Gd3Ni2 (Pnma) | PBE | maximum on-site magnetic moment: 6.96 μB | μ0M: 0.00 T | abs((N_↑ − N_↓)/(N_↑ + N_↓)) at EF: 0.0 % | magnetic energy difference ΔE = E_other − EFM (lowest-energy other order): -8 meV per magnetic atom [observed: Gd3Ni2 (C2/m): net moment = 4.2 μB/atom (at 5 K, by magnetisation, on a polycrystal)]
WF5 (C2/c) | r2SCAN+U+rVV10 (remark: the magnetic order is undecided) | maximum on-site magnetic moment: 0.42 μB | μ0M: 0.15 T | magnetic energy difference ΔE = E_other − EFM (lowest-energy other order): 0.0 meV per magnetic atom
LiNi2Ga (Fm-3m) | r2SCAN | maximum on-site magnetic moment: 0.20 μB | μ0M: 0.09 T | abs((N_↑ − N_↓)/(N_↑ + N_↓)) at EF: 38 % | magnetic energy difference ΔE = E_other − EFM (lowest-energy other order): 6 meV per magnetic atom
MnSO3·H2O (Ama2) | r2SCAN+U | maximum on-site magnetic moment: 4.25 μB | μ0M: 0.00 T | magnetic energy difference ΔE = E_other − EFM (lowest-energy other order): -3.9 meV per magnetic atom
ZrMnFe3P2 (Pmn21) | r2SCAN | maximum on-site magnetic moment: 2.86 μB | μ0M: 0.00 T | abs((N_↑ − N_↓)/(N_↑ + N_↓)) at EF: 0.0 % | magnetic energy difference ΔE = E_other − EFM (lowest-energy other order): -13.8 meV per magnetic atom
ScCrTe3 (Fddd) | r2SCAN | maximum on-site magnetic moment: 3.18 μB | μ0M: 0.25 T | magnetic energy difference ΔE = E_other − EFM (lowest-energy other order): 6 meV per magnetic atom
V3Mo2O13 (C2/m) | r2SCAN+U | maximum on-site magnetic moment: 0.78 μB | μ0M: 0.00 T | magnetic energy difference ΔE = E_other − EFM (lowest-energy other order): -35 meV per magnetic atom
NaScV3O5 (P2/m) | r2SCAN+U | maximum on-site magnetic moment: 2.19 μB | μ0M: 0.00 T | magnetic energy difference ΔE = E_other − EFM (lowest-energy other order): -230 meV per magnetic atom